First-principles data

scheelite-type zirconium germanate, under biaxial strain of +0.75% in the (001) plane by DFT-PBEsol -> volume per atom 10.5 Å³/atom; vs experimental value: unstrained ZrGeO4 (I41/a): volume = 10.41 Å³/atom (diffraction)
tetragonal MgPt$_{2}$Sc$_{3}$ [P4/mmm] by HISS -> volume per atom 19.2 Å³/atom
orthorhombic Mo$_{3}$Ru [Immm] by DFT-HSE06 -> volume per atom 14.9 Å³/atom
monoclinic barium cyanamide [C2/m] by PET-MAD-S 1.6 (machine-learned potential) -> volume per atom 20.6 Å³/atom
chalcopyrite silver aluminum diselenide [I$\bar{4}$2d] by DFT-PBEsol -> volume per atom 24.1 Å³/atom; vs experimental value: volume = 23.83 Å³/atom (diffraction)
rhombohedral ordered Ge$_{0.5}$Si$_{3.5}$C [R3m] by r²SCAN+SOC -> volume per atom 16.4 Å³/atom
RbSrCO3F [P-6m2], +2% biaxial strain in the (10-10) plane by DFT-PBEsol -> volume per atom 16.8 Å³/atom; vs experimental value: unstrained RbSrCO3F (P-6m2): volume = 16.65 Å³/atom (293 K, diffraction)
cubic Co$_{3}$Ni [Pm$\bar{3}$m], P = 1.5 GPa by DFT-r2SCAN -> volume per atom 10.6 Å³/atom